Calculated properties

Nb$_{5}$TaP$_{6}$ (space group P$\bar{6}$, No. 174) by MACE-MPA-0 (machine-learned potential) -> volume 17.9 A^3/atom
ZnMg$_{3}$O$_{4}$ (space group P4/mmm, No. 123), at 5 GPa by PBEsol (remark: without LO-TO splitting) -> highest Γ-point phonon frequency 618 1/cm
Ga$_{2}$NP (space group P3m1, No. 156), on the lattice of Ga2NAs by PBE -> average DOS within approximately ±0.2 eV of the Fermi level 0.101 states/eV per atom
InS (space group P-6m2), +3% biaxial strain in the (0001) plane by PET-MAD-S 1.6+D3(BJ) (machine-learned potential) (remark: without LO-TO splitting) -> highest Γ-point phonon frequency 281 1/cm [measured: unstrained InS (Pnnm): highest zone-centre phonon 317.6 cm⁻¹ (single crystal, 300 K, Raman scattering)]
gamma-CuCl, +2% uniaxial strain along [001], other dimensions held by HSE06 -> calculated E$_{g}$ 2.41 eV [measured: unstrained CuCl (F-43m): band gap 3.4 eV (direct)]
MoWNb$_{2}$ (space group P2/m, No. 10), -1.2% biaxial strain in the (100) plane by LDA -> average DOS within approximately ±0.2 eV of the Fermi level 0.587 states/eV per atom, avg. Fermi velocity v$_{F}$ 6.794 10⁵ m/s, E(ε) − E(0) 4.037 meV per atom, direction-averaged in-plane stress σ$_{ip}$ (positive for tension) -3.328 GPa
Mn2FePd3 (space group Cmmm), +1.8% shear strain between [100] and [001] by PBEsol -> total magnetic moment per atom 1.94 μB/atom
Ta3SnS6 (space group P63/mcm) by PBE -> length of lattice vector a 5.806 Å, c-axis length 14.71 Å, mass density 6.603 g cm⁻³, ⟨d$_{NN}$⟩ 2.523 Å